Calculated properties

[GGA-PBEsol] SnWO5 (tin tungsten oxide) (space group Pm), under +3% shear between [001] and [010]: hole mass (harmonic mean over directions) = 2.132 m_e, shear stress = 1.370 GPa
[GGA-PBEsol] intermetallic PtAgCu4 (space group Pm), (001) plane strained biaxially by -0.5%: volume = 12.8 Å³ per atom
[GGA-PBE] intermetallic Cu4In3Sn (space group Pmm2), uniaxially strained by +2.4% along [001], zero transverse strain: density of states within about 0.2 eV of the Fermi level = 0.327 states/eV per atom, uniaxial stress, positive in tension = 3.095 GPa
[RPBE] InGaN2 (indium gallium nitride) (space group P3m1), under 6 GPa: calculated smallest direct gap = 0.406 eV; vs measured: In0.5Ga0.5N (alloy, wurtzite, P63mc): band gap 1.75 eV (film, 295 K, optical absorption)
[PBE+U] LiV2Bi3O8 (lithium vanadium bismuth oxide) (space group Cm): volume = 15.3 Å³ per atom
[GFN1-xTB (tight binding)] rutile (titania), (001) plane strained biaxially by -0.75%: energy relative to the unstrained cell = 0.833 meV/atom, mean in-plane stress, positive in tension = -1.916 GPa
[SevenNet-l3i5 (machine-learned potential)] Ge2SSe (space group P4/nmm) (remark: without LO-TO splitting): highest zone-center phonon = 268 cm⁻¹
[LAK] magnesium metatitanate (MgTiO3) (space group C2/c) (remark: doubtful: it includes the strain energy of another functional's geometry): formation energy = -3.22 eV per atom; vs measured: MgTiO3 (geikielite, R-3): formation enthalpy -375.8 kcal/mol
[r²SCAN] VSn3S7Se (space group P3m1), (0001) plane strained biaxially by +2%: density of states within about 0.4 eV of the Fermi level = 0.262 states/eV per atom, spin polarisation near the Fermi level = 78.82 %, largest spin moment on one atom = 1.505 μB
[r2SCAN+rVV10] Ni2Bi2S3Se3 (space group R3): volume = 21.9 Å³ per atom
[PET-OMAD-S+D3(BJ) (machine-learned potential)] Al4TeSe2S, 2D form, uniaxial strain of +4% in the sheet plane, transverse to the shortest primitive vector: lowest optical phonon at the zone centre (negative if imaginary) = 52.11 cm⁻¹
[PET-OMat-S (machine-learned potential)] TiVO4 (titanium vanadium oxide) (space group Pc), uniaxial strain ∥ [010]: -2.25%: energy relative to the unstrained cell = 2.607 meV/atom, uniaxial stress, positive in tension = -3.542 GPa